Compound	Symmetry	System	Functional	Remark	Result	measured
Sn4CSi3	Amm2	-	DFT-r2SCAN	-	average DOS within approximately ±0.2 eV of the Fermi level 0.081 states/eV per atom	-
C7H7NO2S4	P21/c	under an applied pressure of 1 GPa	r2SCAN+D3(BJ)	doubtful	electron effective mass 3.23 m_0	-
Zr4Pd5In	P4/mmm	-	DFT-HSE06	-	average DOS within approximately ±0.2 eV of the Fermi level 0.663 states/eV per atom	-
Ta4NbV3Fe4	P2/m	-	DFT-HSE06	-	average DOS within approximately ±0.4 eV of the Fermi level 0.584 states/eV per atom	-
HgZnSSe	R3m	-	DFT (LDA)	-	mean atomic volume 23.2 Å³/atom	-
Ba2La2ZnW2O12	R-3	-	DFT-r2SCAN	-	mean atomic volume 13.6 Å³/atom	-
C10H8BrP3O2	P21/m	-	rVV10	-	formation energy per atom -0.18 eV per atom	-
Nb5VCoAg	Pmm2	-	PET-OMat-S (machine-learned potential)	-	lowest optical phonon frequency at Γ (imaginary shown as negative) 83.92 cm-1	-
Al7P4Sb3	R3m	-	MACE-MPA-0 (machine-learned potential)	-	mean atomic volume 24.1 Å³/atom	-
Co2AgS4	Fd-3m	-	DFT-PBEsol	-	formation energy per atom -0.43 eV per atom	-
BSe	Fmm2	-	vdW-DF3-opt1	-	calculated minimum direct band gap 2.978 eV	-
HfTi3V8N4	I4mm	-	PET-OMat-S (machine-learned potential)	-	bulk elastic modulus 197 GPa	-
Ba4Si3O10	I4/mmm	-	DFT-PBEsol	-	mean atomic volume 12.0 Å³/atom	-
Mn2CrSnS6	R3	-	HISS	-	net magnetic moment μ 1.20 Bohr magnetons per atom	-
Hf2Ta3Bi4	Cm	-	PET-MAD-S 1.6 (machine-learned potential)	-	formation energy per atom 0.06 eV per atom	-
Y2CoNi4Sn3	P-4m2	-	DFT-r2SCAN	-	mean atomic volume 18.1 Å³/atom	-
Pd2Ni2GeTi	P4mm	-	DFT-PBEsol	-	formation energy per atom -0.39 eV per atom	-
Ca2Y3TiO8	Cm	-	MACE-MPA-0 (machine-learned potential)	-	mean atomic volume 13.6 Å³/atom	-
ZrAgAl	P-62m	-	DFT-PBEsol	-	second-order elastic constant C33 171.1 GPa; second-order elastic constant C44 76.66 GPa; Hill-averaged Poisson ratio 0.305; polycrystalline P-wave velocity 5.386 km/s; polycrystalline transverse sound velocity 2.856 km/s; Debye temperature ΘD from the average sound velocity 360.5 K	-
Hf2V3Os	R-3m	-	DFT-PBEsol	-	mean atomic volume 15.9 Å³/atom	-
FeRhNi2	P4/mmm	-	DFT (LDA)	-	average DOS within approximately ±0.2 eV of the Fermi level 0.933 states/eV per atom; avg. Fermi velocity vF 2.934 10⁵ m/s; spin polarization P close to the Fermi level -11.79 %; largest atomic spin magnetic moment 2.777 μB	-
Co3Pt4Cu	P4/mmm	-	DFT-r2SCAN	-	net magnetic moment μ 0.95 Bohr magnetons per atom	-
C28H14Cl2N4	P-1	-	HSE06+D3(BJ)	doubtful: the k-mesh, or the interpolation on it, may be too coarse	calculated minimum direct band gap 0.269 eV	-
Cs2NaTiCl6	Fm-3m	under an applied pressure of 6 GPa	DFT-PBEsol	doubtful: the average over energy may be far from the value at the Fermi level itself, and can even change the other way	average DOS within approximately ±0.2 eV of the Fermi level 0.625 states/eV per atom	-
In3Ga2P2As3	Imm2	-3.6% biaxial strain in (010), no Poisson relaxation	DFT-PBEsol	-	directionally averaged hole effective mass (harmonic mean) 0.101 m_0; total energy per atom referenced to zero strain 34.48 meV/atom; mean biaxial stress (tension positive) -6.574 GPa	-
HgAs2	Pna21	-	MACE-MPA-0 (machine-learned potential)	without LO-TO splitting	highest-frequency Γ mode without LO–TO splitting 229 cm-1	-
NaLaNiCuAs2	P-6m2	under biaxial strain of -1.6% in the (0001) plane	DFT-r2SCAN	-	lattice strain Δd/d0 of the (0001) planes 1.372 %	-
K2O	R-3m	-	DFT (LDA)	doubtful: it relaxed to a cell whose proportions differ from the given one's by over 8%	mean atomic volume 21.8 Å³/atom	K2O (Fm-3m): volume = 22.22 Å³/atom (diffraction)
Ta7Co	Pm-3	-	DFT-PBEsol	-	mean atomic volume 17.0 Å³/atom	-
NaAgO2	Cmcm	-	evGW0@r2SCAN	-	calculated minimum direct band gap 2.989 eV	-
C7H6N4S	P-1	-	r2SCAN+rVV10	-	formation energy per atom 0.09 eV per atom	-
K2Au2SeS5	C2	-	DFT-HSE06	-	calculated E_gap 2.72 eV	-